First-principles data

GGA-PBEsol predicts that α-lithium aluminum oxide (R-3m) has a volume per atom of 8.0 Å3/atom. When LiAlO2 (P41212) is measured, the volume is 10.52 Å³/atom (diffraction).
GGA-PBE predicts that CdSnTe₂ (R-3m) has a volume per atom of 30.5 Å3/atom.
MACE-MPA-0+D3(BJ) (machine-learned potential) gives Au₆CdS₆Zr (R3) a volume per atom of 23.2 Å3/atom.
PET-OMAD-S (machine-learned potential) predicts that As₃Ga₂In₂N (Fmm2) has a volume per atom of 21.7 Å3/atom.
PET-OMat-S (machine-learned potential) gives Co₂PtSi₆ (Immm) a volume per atom of 13.9 Å3/atom.
PBEsol+D3(BJ) gives zinc-blende ZnSe (F-43m) a volume per atom of 22.4 Å3/atom. In the lab, it shows a volume of 22.55 Å³/atom (diffraction).
LDA predicts that copper (Fm-3m) has a volume per atom of 11.1 Å3/atom. In experiments on it, the volume is 11.60 Å³/atom (diffraction).
SevenNet-l3i5 (machine-learned potential) gives InO₆Sc₂Y (R3) a volume per atom of 12.9 Å3/atom.